hcp K in P63/mmc, no. 194 was studied in PET-MAD-S 1.6 (machine-learned potential), where its average volume per atom equals 76.7 Å³/atom. Experimentally, K (Im-3m) has a volume of 72.23 Å³/atom (78 K, diffraction).
Ta5Pt3Si8 in Pm (+1.5% biaxial strain in the (001) plane) was studied in r²SCAN, where its average volume per atom equals 15.3 Å³/atom.
Within PBEsol+U, ordered CdS0.5Te0.5 in P4/mmm, no. 123 is found to have an average volume per atom of 23.6 Å³/atom.
Hg2BeS2Se in I-4m2, no. 119 was studied in GGA-PBEsol, where its average volume per atom equals 22.1 Å³/atom.
Within SevenNet-l3i5 (machine-learned potential), LaLuO3 in P3m1 is found to have an average volume per atom of 14.7 Å³/atom.
Pt5NiGe3Si in Amm2, no. 38 was studied in r²SCAN, where its average volume per atom equals 15.4 Å³/atom.
Within PW91, PtAl2 in I4/mmm, no. 139 is found to have an average volume per atom of 15.5 Å³/atom. Experiment gives PtAl2 (Fm-3m) a volume of 17.20 Å³/atom (diffraction).
KLaCrO4 in Cmcm, no. 63 (Amm2 order with 78% unlike pairs) was studied in GGA-PBE, where its average volume per atom equals 13.3 Å³/atom.
KTi2TaO6 in P4mm (at 5 GPa) was studied in r²SCAN (remark: not the ground state), where its average volume per atom equals 12.0 Å³/atom.
cubic perovskite RbPbBr3 was studied in r²SCAN, where its average volume per atom equals 41.6 Å³/atom.
Within rev-vdW-DF2, ordered Ge0.5Sn0.5O in P4mm, no. 99 is found to have an average volume per atom of 16.1 Å³/atom.
Within PBE+U, Ba2La2V4O11 in Cmmm, no. 65 is found to have an average volume per atom of 13.6 Å³/atom.
Within GGA-PBE, BiPd in Cmc21, no. 36 (+0.5% uniaxial strain along [100]) is found to have an average volume per atom of 22.0 Å³/atom. Experimentally, unstrained BiPd (Cmc21) has a volume of 20.90 Å³/atom (diffraction).
InAlAsSb in R3m, no. 160 (-0.5% uniaxial strain along [0001]) was studied in PET-OMAD-S (machine-learned potential), where its average volume per atom equals 28.5 Å³/atom.
B2AsSb in P3m1, no. 156 was studied in r²SCAN, where its average volume per atom equals 15.9 Å³/atom.
Within CHGNet 0.3.0 (machine-learned potential), In2CrF4 in I4/mmm, no. 139 is found to have an average volume per atom of 18.4 Å³/atom.
Within GGA-PBE, Ba2HfPbO6 in P4/mmm, no. 123 is found to have an average volume per atom of 15.5 Å³/atom.
PtPd2Ni3Si3 in Pm, no. 6 (+2% biaxial strain in the (001) plane) was studied in optB88-vdW, where its average volume per atom equals 13.5 Å³/atom.
Within GGA-PBE, Hf3RuNi2Ge3 in Amm2 is found to have an average volume per atom of 15.8 Å³/atom.
rock-salt SiC was studied in LDA, where its average volume per atom equals 8.0 Å³/atom. In experiments on SiC (R3m), the volume is 10.33 Å³/atom (diffraction).
Within GGA-PBEsol, ordered Zn0.25Cd0.75O in P-43m, no. 215 is found to have an average volume per atom of 15.1 Å³/atom.
Within r²SCAN, ordered Sr0.5Ca0.5O in R-3m, no. 166 (+2.4% uniaxial strain along [0001]) is found to have an average volume per atom of 15.6 Å³/atom.
Within LDA, epsilon-InSe in P-6m2, no. 187 (-3% biaxial strain in the (0001) plane) is found to have an average volume per atom of 27.2 Å³/atom.
Within GGA-PBE, Mg4GeSiO8 in I-4, no. 82 is found to have an average volume per atom of 12.1 Å³/atom.
Pb3Zn2SeTe4 in C2/m, no. 12 was studied in PET-MAD-S 1.6 (machine-learned potential), where its average volume per atom equals 32.4 Å³/atom.
BaPbSn2O6 in P4/mmm was studied in GGA-PBEsol, where its average volume per atom equals 13.8 Å³/atom.
PbPd3Se4 in Pmmm, no. 47 was studied in LDA, where its average volume per atom equals 23.4 Å³/atom.
Within GGA-PBE, MgZn2O3 in P3m1 (P3m1 order with 17% unlike pairs) is found to have an average volume per atom of 12.3 Å³/atom.
In2GaP3 in P3m1, no. 156 was studied in GGA-PBEsol, where its average volume per atom equals 23.6 Å³/atom.
cubic SrZrO3 was studied in SevenNet-0 (machine-learned potential), where its average volume per atom equals 14.8 Å³/atom. Experimentally, SrZrO3 (Pnma) has a volume of 13.79 Å³/atom (diffraction).
ZrSnO4 in Pnc2, no. 30 was studied in GGA-PBE, where its average volume per atom equals 12.6 Å³/atom.
Within GGA-PBEsol, PbSn4Te5 in I4/mmm, no. 139 is found to have an average volume per atom of 31.6 Å³/atom.